Simulation summary

Formula  Symmetry  Functional  Incompressibility [GPa]  experiment
barium molybdate(VI) (BaMoO$_{4}$)  P2$_{1}$/m  PBEsol  40  BaMoO4 (scheelite, I41/a): bulk modulus 56 GPa (high-pressure synchrotron powder X-ray diffraction)
SrTiPd2Al  I-4m2  MACE-MPA-0 (machine-learned potential)  65  -
LaHF$_{2}$  R3m  rVV10  60  -
Ti$_{5}$SiMo$_{2}$Ru$_{4}$  I4/mmm  SevenNet-0 (machine-learned potential)  202  -
ZrS2  P21/m  PBEsol  81  ZrS2 (P-3m1): bulk modulus 32.7 GPa (powder, synchrotron XRD without pressure medium)
Au$_{2}$HgSnS$_{3}$Te  Cm  PET-MAD-S 1.6 (machine-learned potential)  25  -
CaHe$_{2}$SnF$_{6}$  Fm$\bar{3}$m  PET-MAD-S 1.6 (machine-learned potential)  55  -
Cs$_{3}$SeO$_{4}$H  P$\bar{4}$3m  AM05  17  -
CaZnAsH  R$\bar{3}$m  PET-MAD-S 1.6 (machine-learned potential)  53  -
SrMg$_{2}$InSn  I4mm  PBEsol  41  -
Ba$_{2}$Sr$_{2}$Cu  P4/mmm  PBEsol  16  -
Ga$_{2}$Al$_{3}$Sb$_{5}$  C2  r2SCAN  55  -
MgPt2Cd  I4/mmm  HSE06  144  -
CsCaScF6  P-6  PET-MAD-S 1.6 (machine-learned potential)  80  -
LaScSe2  R3m  PBEsol  80  -
Ta$_{2}$TiSi$_{3}$C$_{6}$  P3m1  MACE-MPA-0 (machine-learned potential)  163  -